Calculated properties

| crystal | symmetry | system | experiment | theory | remark | cell volume per atom [Å³ per atom] |
|---|---|---|---|---|---|---|
| C₇H₅P | Pc | - | - | r2SCAN+D3(BJ) | - | 11.9 |
| C₂₈H₂₀F₄N₆ | P2₁/m | P = 1.5 GPa | C28H20F4N6 (P21/m) at ambient pressure: volume = 10.20 Å³/atom (100 K, diffraction) | HSE06+D3(BJ) | doubtful: the cell isn't fully relaxed | 9.1 |
| Li₂CN₂ | I4/mmm | biaxially strained by -0.5% in the (001) plane | unstrained Li2CN2 (I4/mmm): volume = 11.78 Å³/atom (diffraction) | PBEsol | - | 11.6 |
| HfZr2Pt4As4 | I-42m | - | - | PBEsol | - | 20.4 |
| Pt2Mo-type VNi₂ | - | - | volume = 11.57 Å³/atom (diffraction) | MEAM (force field) | doubtful: it relaxed to a cell whose proportions differ from the given one's by over 8% | 12.1 |
| RuPt₄NiGe₄ | Amm2 | - | - | HSE12s | - | 15.1 |
| In4CSeS | Imma | - | - | PET-MAD-S 1.6 (machine-learned potential) | - | 23.9 |
| InGaAl10N10As2 | P1 | +3% uniaxial strain along [100] | - | PBEsol | - | 12.7 |